First-principles data

Formula  Space group  System  measured  Method  Volume per atom [Å3/atom]
MgBe₂N₂  P3̄m1  -0.5% uniaxial strain along [0001]  unstrained MgBe2N2 (P-3m1): volume = 7.70 Å³/atom (diffraction)  PET-MAD-S 1.6 (machine-learned potential)  7.5
D022 InPd₃  -  -  -  PBEsol  15.6
Mo₂RhPt  P4mm  -  -  r2SCAN  15.0
zincblende SiC  -  at 9 GPa  SiC (F-43m) at ambient pressure: volume = 10.35 Å³/atom (diffraction)  PET-OMat-S (machine-learned potential)  10.1
anatase (TiO₂)  -  at 3 GPa  TiO2 (I41/amd) at ambient pressure: volume = 11.36 Å³/atom (diffraction)  PBEsol  11.2
CdCN₂  R3̄m  -  volume = 13.10 Å³/atom (diffraction)  LDA  12.7
ZrNbCN  P3m1  -  -  r2SCAN  11.7
Pt2Al3  P-3m1  -  -  MACE-MPA-0 (machine-learned potential)  16.2
wurtzite InN  -  -0.8% biaxial strain in the (0001) plane  unstrained InN (P63mc): volume = 15.39 Å³/atom (diffraction)  GFN1-xTB (tight binding)  17.2
HfC₂  P6/mmm  -  -  PW91  9.8
BaCu₂Se₂  I4/mmm  -  volume = 21.52 Å³/atom (diffraction)  r2SCAN  21.5
LiZnP  F4̄3m  -1.5% uniaxial strain along [001]  unstrained LiZnP (F-43m): volume = 16.08 Å³/atom (diffraction)  PET-MAD-S 1.6 (machine-learned potential)  15.4
B1 ScN  -  -  volume = 10.94 Å³/atom (diffraction)  r2SCAN  11.4
VZn₃  Pm3̄m  at 4 GPa  VZn3 (Pm-3m) at ambient pressure: volume = 14.24 Å³/atom (diffraction)  PBEsol  13.0
BN  P6̄m2  started as P-6m2  BN (F-43m): volume = 5.91 Å³/atom (diffraction)  rev-vdW-DF2  8.9
Ti₃NbN₄  P4/mmm  -  -  GFN1-xTB (tight binding)  8.5
BeTe  F4̄3m  +3.6% biaxial strain in the (110) plane  -  PET-MAD-S 1.6 (machine-learned potential)  24.0
Ag₂AlInTe₄  I4̄  -  -  LDA  30.6
GaInBP₃  P3m1  -  -  PET-OMat-S (machine-learned potential)  19.4
Sc3PbC  Pm-3m  -  -  LDA  17.7
Sr₄SeO₃  Pm3̄m  -  -  PET-OMAD-S (machine-learned potential)  20.8
cubic ZnTe  -  at 1.5 GPa  ZnTe (F-43m) at ambient pressure: volume = 28.22 Å³/atom (diffraction)  PBE  29.0
KInSe₂  I4/mcm  -  KInSe2 (C2/c): volume = 31.17 Å³/atom (diffraction)  PBEsol  27.8
Cs2AuSbCl6  Fm-3m  -  -  PET-OMat-S (machine-learned potential)  31.6
hexagonal diamond Si  P6₃/mmc  +3% biaxial strain in the (10-10) plane  unstrained Si (Fd-3m): volume = 20.02 Å³/atom (298 K, diffraction)  PBEsol  20.9
Sc₂InYN₄  R3̄m  -  -  PBEsol  12.3
AlBN₂  P3m1  -  -  PBE+D4  8.2
TaWC  P3m1  -  -  BLYP+SOC  13.8
LiInSe₂  R3̄m  -  -  PET-OMAD-S (machine-learned potential)  21.1
A15 V3Ir  Pm-3n  -  volume = 13.70 Å³/atom (diffraction)  LDA  12.9
CaGaGeH  P3m1  -  volume = 17.90 Å³/atom (diffraction)  PBEsol  17.0
rocksalt LiF  -  at 5 GPa  LiF (Fm-3m) at ambient pressure: volume = 8.17 Å³/atom (diffraction)  PET-OMAD-S (machine-learned potential)  7.6